| Compound | Symmetry | System | Functional | V/N [Å³/atom] | experimental value |
|---|---|---|---|---|---|
| CdGa5P4 | R3m | - | RPBE | 23.2 | - |
| cubic CoSe2 | - | +1% uniaxial strain along [111] | PET-MAD-S 1.6 (machine-learned potential) | 16.4 | unstrained CoSe2 (Pa-3): volume = 16.76 Å³/atom (diffraction) |
| Ge2 Sb1 Sc1 Te5 | P3m1, no. 156 | +2% biaxial strain in the (0001) plane | DFT-LDA | 28.6 | - |
| ordered W0.6Mo0.4 | C2/m, no. 12 | +1% biaxial strain in the (010) plane | DFT (PBE) | 16.2 | - |
| C1 Se2 Ti2 | I4/mmm, no. 139 | - | rev-vdW-DF2 | 19.3 | - |
| C1 N1 Nb1 Ta1 | P3m1, no. 156 | -1.2% uniaxial strain along [0001] | DFT (PBEsol) | 10.8 | - |
| Ag1 Cl1 In1 N1 | R3m, no. 160 | - | PBE+D3(BJ) | 17.4 | - |
| Co3 Fe5 Pd2 | P4/mmm, no. 123 | - | DFT-LDA | 11.5 | - |
| Ag1 Mn3 O4 | R-3c, no. 167 | - | PBE+U | 11.9 | - |
| Sb2Te3 | R-3m | - | DFT-LDA | 31.0 | volume = 31.97 Å³/atom (302 K, diffraction) |
| Cr1 Cu1 S2 | R3m, no. 160 | +2% biaxial strain in the (0001) plane | PET-OMat-S (machine-learned potential) | 16.9 | unstrained Cr1 Cu1 S2 (R3m): volume = 16.35 Å³/atom (300 K, diffraction) |
| Au1 In1 O1 | Cmme, no. 67 | - | SevenNet-l3i5 (machine-learned potential) | 19.2 | - |